Calculated properties

formula, space group, case, functional, average volume per atom [Å^3/atom], experiment
tetragonal AlCu6Rh, "P4/mmm, No. 123", -, PET-OMat-S (machine-learned potential), 12, -
tetragonal CHf2O, "P4/mmm, No. 123", -, r2SCAN, 12, -
orthorhombic GeO4Si, "Cmmm, No. 65", at 4 GPa, rigid-ion Morse (force field), 9, -
monoclinic Cl2Cs, "C2/m, No. 12", -, r2SCAN, 39, -
CdHg2SnTe4, I-4, -, rev-vdW-DF2, 40, -
cubic F6K2NaZn, "Fm-3m, No. 225", -, r2SCAN+SOC, 14, -
CaC6, R-3m, -, PET-OMat-S (machine-learned potential), 11, -
monoclinic Au2CaP, "Cm, No. 8", -, PET-OMat-S (machine-learned potential), 22, -
tetragonal Ca2InPd, "P4/mmm, No. 123", -, r2SCAN, 25, -
tetragonal Au8TiZr, "P4/m, No. 83", -, PET-OMat-S (machine-learned potential), 18, -
Mo2ZnC, P-6m2, -, SCAN, 13, -
tetragonal Rh5Zn, "P4/mmm, No. 123", -, HSE06, 14, -
cubic AlCuRh2, "Fm-3m, No. 225", -, HSE06, 13, -
monoclinic Al5As2P3, "C2, No. 5", -, PBEsol, 21, -
monoclinic Mo3S3Se2Te, "Cm, No. 8", -, vdW-DF3-opt1, 20, -
rhombohedral Ag2LiMg4, "R-3m, No. 166", -, r2SCAN, 20, -
trigonal MgO6Zn5, "P-3m1, No. 164", at 3 GPa, mBEEF, 10, -
A15 Nb3Sn, -, -1.6% uniaxial strain along [001], PBEsol, 18, unstrained Nb3Sn (Pm-3n): volume = 18.42 Å³/atom (diffraction)
hexagonal CoIrNb, "P63/mmc, No. 194", +3.6% uniaxial strain along [11-20], MS-PBEl, 14, -
tetragonal MoNb2Zr, "P4/mmm, No. 123", -, r2SCAN, 19, -
beta-cristobalite SiO2, I-42d, -, OFR2, 15, SiO2 (P3221): volume = 13.03 Å³/atom (diffraction)
trigonal AlAs2Ga3P2, "P3m1, No. 156", +2.4% uniaxial strain along [1-100], MACE-MPA-0 (machine-learned potential), 22, -
orthorhombic CaO2, "Immm, No. 71", -, r2SCAN, 13, -
tetragonal CuO, "P42/mmc, No. 131", -, TM, 11, CuO (C2/c): volume = 10.13 Å³/atom (diffraction)